Calculated properties

1. hcp copper [P6<sub>3</sub>/mmc], biaxial ε<sub>∥</sub> = +2.4%, (11-20) plane: PBE (remark: without LO-TO splitting) ω<sub>max</sub>(Γ) 244 cm^-1
2. NbP (niobium phosphide) [I4<sub>1</sub>md], biaxial ε<sub>∥</sub> = -1.5%, (110) plane: PBEsol (remark: without LO-TO splitting) ω<sub>max</sub>(Γ) 406 cm^-1 [measured: unstrained NbP (I41md): highest zone-centre phonon = 391 cm⁻¹ (single crystal, Raman at room temperature)]